Computed values

With DFT-PBEsol, we obtain for rock-salt GeSe an average volume per atom of 21.4 A^3/atom. In experiments on GeSe (Pnma), the volume is 22.91 Å³/atom (diffraction).
Calculations on Y3Sc2In3N8 [Cm] (+3% equibiaxial strain in (010)) with PBE0 yield a calculated minimum direct energy gap of 2.580 eV.
Calculations on Ag2MgHgAs2S6 [P1] (-1.5% uniaxial strain along [100]) with PET-MAD-S 1.6 (machine-learned potential) yield an average volume per atom of 22.4 A^3/atom.
With PET-OMat-S (machine-learned potential), we obtain for Ti2Ni2Cu2Al9 [P3m1] a polycrystalline shear modulus in the Voigt-Reuss-Hill approximation of 54.20 GPa, a Hill-averaged Young's modulus of 138.4 GPa, a C11 of 171.3 GPa, a C12 of 71.45 GPa, a C13 of 67.27 GPa and a C33 of 177.4 GPa.